Computed values

FeLi4NbO12W2 (P1, triclinic) by r2SCAN+U -> volume 10 Å³/atom
CFe2GdSi (Cmcm, orthorhombic) by DFT (r2SCAN) -> volume 14 Å³/atom
Au2CdBi (P4/mmm) by DFT (r2SCAN) -> volume 22 Å³/atom
Sb2N5F11 (C2/c) by r2SCAN+rVV10 -> volume 14 Å³/atom; vs experiment: volume = 15.47 Å³/atom (diffraction)
Ag2HgPbSTe3 (Cm, monoclinic) by r2SCAN+rVV10 -> volume 32 Å³/atom
MnO12Sr4Ti3 (Im-3m, cubic) by DFT (r2SCAN) -> volume 12 Å³/atom
ordered Cd0.2Zn0.8S (P3m1, trigonal) by HSE06+D3 -> volume 20 Å³/atom
CuSc3 (Pnma, orthorhombic) by r2SCAN+rVV10 -> volume 21 Å³/atom
ordered AgTe1.5S0.5 (Cc, monoclinic) by hybrid DFT (HSE06) -> volume 30 Å³/atom
Zr4BN (R-3m) by DFT (r2SCAN) -> volume 17 Å³/atom
ordered Hg0.25Cd0.75S (I-42m, tetragonal) by r2SCAN+rVV10 -> volume 25 Å³/atom
CoInLa4 (C2/m, monoclinic) by r2SCAN+rVV10 -> volume 29 Å³/atom
Mg2O8Ru3 (C2/m, monoclinic) by DFT (r2SCAN) -> volume 11 Å³/atom
NbP (Fm-3m, cubic) by DFT (r2SCAN) -> volume 16 Å³/atom
Nb2PdSe6 (C2/m, monoclinic) by r2SCAN+rVV10 -> volume 22 Å³/atom
GeMo7S16 (Cm, monoclinic) by r2SCAN+D4 -> volume 18 Å³/atom
Ba2La2Se5 (Cmce) by DFT (r2SCAN) -> volume 31 Å³/atom
As4Be2SiSn (I-4, tetragonal) by DFT (r2SCAN) -> volume 21 Å³/atom
SrNiGe2 (Cmcm) by DFT (r2SCAN) -> volume 20 Å³/atom
AgLa3S7Si (P63, hexagonal) by DFT (r2SCAN) -> volume 23 Å³/atom; vs experiment: volume = 22.67 Å³/atom (293 K, diffraction)
CdN2W (P63mc, hexagonal) by r2SCAN+rVV10 -> volume 12 Å³/atom
Sr2NiRh3 (R-3m) by DFT (r2SCAN) -> volume 18 Å³/atom
WSi8As7S8 (P1) by r2SCAN+rVV10 -> volume 22 Å³/atom
AgCu24Mo4Se32Ti3 (I-42m, tetragonal) by DFT (r2SCAN) -> volume 22 Å³/atom
F48GaIr7Mg8 (R-3, rhombohedral) by DFT (r2SCAN) -> volume 12 Å³/atom
BiS6Sc3 (P21/m, monoclinic) by DFT (r2SCAN) -> volume 21 Å³/atom
ordered CdTe0.5Se0.5 (P-4m2, tetragonal) by hybrid DFT (HSE06) -> volume 32 Å³/atom
Bi7Lu8O32Ta (C2, monoclinic) by hybrid DFT (HSE06) -> volume 12 Å³/atom
BiNa2Sn (P4/mmm, tetragonal) by r2SCAN+rVV10 -> volume 27 Å³/atom
cuprite (Cu2O) by DFT (r2SCAN) -> volume 13 Å³/atom; vs experiment: volume = 12.97 Å³/atom (diffraction)
InP3 (R-3m) by DFT (r2SCAN) -> volume 20 Å³/atom; vs experiment: volume = 19.79 Å³/atom (diffraction)
Cu3NbSe4 (I-42m, tetragonal) by DFT (r2SCAN) -> volume 22 Å³/atom